DFT results

cesium copper tin sulfide (CsCuSnS3) [P2221, #17] by r2SCAN+rVV10 -> computed VBM–CBM gap 1.01 eV
indium tantalum fluoride (InTaF8) [Cmmm, #65] by HSE06 -> computed VBM–CBM gap 6.23 eV
Mg9Sb2AsN3 [P4/mmm, #123] by HSE06 -> computed VBM–CBM gap 1.66 eV
CrSiTe3 [R-3, #148] by HSE06 -> computed VBM–CBM gap 0.92 eV [observed: band gap 0.4 eV (layered rhombohedral R-3, single crystal, 300 K, UV-visible absorption)]
thallium copper sulfide (TlCu5S3) [Cmcm, #63] by r2SCAN -> computed VBM–CBM gap 0.00 eV
thallium molybdenum oxide (Tl2MoO6) [P321, #150] by HSE06 -> computed VBM–CBM gap 2.55 eV
Mn-Ir-Au compound Mn2Ir3Au2 [I4/mmm, #139] by r2SCAN -> computed VBM–CBM gap 0.00 eV
cadmium aluminum oxide (CdAl2O4) [Pnma, #62], start: HSE06 by G₀W₀@HSE06 with spin-orbit coupling -> computed VBM–CBM gap 5.65 eV
AuBO3 [P21/m, #11] by r2SCAN+rVV10 -> computed VBM–CBM gap 0.32 eV
CuHfRuNb7O21 [P1, #1] by HSE06 -> computed VBM–CBM gap 2.05 eV
potassium lithium oxide (KLiO) [P63/mmc, #194] by HSE06 -> computed VBM–CBM gap 4.19 eV
NbMoInB2 [Pmmn] by r2SCAN+rVV10 -> computed VBM–CBM gap 0.00 eV
strontium calcium oxide (SrCa2O3) [I4/mmm, #139] by HSEsol -> computed VBM–CBM gap 4.92 eV
CO2 [I-42d, #122] by HSE06 -> computed VBM–CBM gap 9.97 eV
BaTe3 [P-421m] by HSE06 -> computed VBM–CBM gap 1.50 eV
tungsten molybdenum nitride (W3Mo2N6) [P63/mcm, #193] by r2SCAN -> computed VBM–CBM gap 0.00 eV